Computed values

Be2B2O5 [C2] | DFT-r2SCAN | average volume per atom 6.8 Å³/atom
Ti2V2C7S8 [P3] | DFT-r2SCAN | average volume per atom 15.8 Å³/atom
Cd3SnP2S2 [P3m1] | r2SCAN+rVV10 | average volume per atom 26.0 Å³/atom
ordered Sn0.5Ge0.5 [R-3m] | DFT-r2SCAN | average volume per atom 28.8 Å³/atom
Au3AsSe4 [I-42m] | r2SCAN+D4 | average volume per atom 25.3 Å³/atom
ZnBe2Si3N6 [Pm] | DFT-r2SCAN | average volume per atom 9.0 Å³/atom
Cu2GeSiO6 [Pmmn] | r2SCAN+U | average volume per atom 11.9 Å³/atom
Ag3VO4 [P2_13] | DFT-r2SCAN | average volume per atom 14.1 Å³/atom [experiment: Ag3VO4 (C2/c): volume = 14.55 Å³/atom (153 K, diffraction)]
Zn3Sb2P4 [P2_1/c], without spin polarization | r2SCAN+rVV10 | average volume per atom 22.9 Å³/atom
LiSr6Cu2O9 [Immm] | r2SCAN+U | average volume per atom 14.4 Å³/atom
FeCuC [P-1] | DFT-r2SCAN | average volume per atom 11.2 Å³/atom
Sr2YF7 [P1] | DFT-r2SCAN | average volume per atom 14.0 Å³/atom